Simulation summary

[GGA-PBE] PtCu₄, thin film exposing the (001) face, about 13 Å thick ({110} on the underlying cubic axes), with Ni for the outermost Cu: magnetic moment = 0.1 μ_B/atom
[r²SCAN] Mn₂CoNiP₂(010) slab [P2₁/m], 6.8 Å film: magnetic moment = 1.2 μ_B/atom
[RPBE] beta-cobalt metal(001) slab, 8.7 Å film: magnetic moment = 1.7 μ_B/atom
[GGA-PBE] Na2ReI6, sheet: magnetic moment = 0.3 μ_B/atom
[WC] Rh3Co2Ni [R32]: magnetic moment = 1.0 μ_B/atom
[GGA-PBEsol] CoFe(010) slab [Cmmm], 11.9 Å film: magnetic moment = 2.2 μ_B/atom
[GGA-PBEsol] RhCo(101̄0) slab [P6₃/mmc], 6.8 Å film: magnetic moment = 1.2 μ_B/atom
[GGA-PBE] Fe, (001) film, about 14 Å thick, with Cu for the outermost Fe (remark: doubtful): magnetic moment = 0.6 μ_B/atom
[revPBE] iron rhodium, thin film exposing the (110) face, about 10 Å thick, with Mn for the outermost Fe: magnetic moment = 2.2 μ_B/atom
[GGA-PBEsol] L12 Ni₃Mn(111) slab [Pm3̄m], 4.0 Å film: magnetic moment = 1.4 μ_B/atom
[GGA-PBE] B27 iron monoboride(001) slab, 6.0 Å film: magnetic moment = 0.9 μ_B/atom
[GGA-PBEsol] CoFe3 [P4/mmm]: magnetic moment = 2.3 μ_B/atom; vs measured: Fe0.75Co0.25 (alloy, Im-3m): saturation moment per atom 2.45 μB (magnetization)
[GGA-PBE] Ni, (10-10) film, about 9 Å thick: magnetic moment = 0.7 μ_B/atom
[RPBE] CoCu(001) slab [P2/m], 6.1 Å film: magnetic moment = 0.8 μ_B/atom
[revPBE] Fe₂CoPd [P4/mmm]: magnetic moment = 1.9 μ_B/atom
[DFT-LDA] NiPd [R-3m], (11-20) surface, 5.3 Å film: magnetic moment = 0.6 μ_B/atom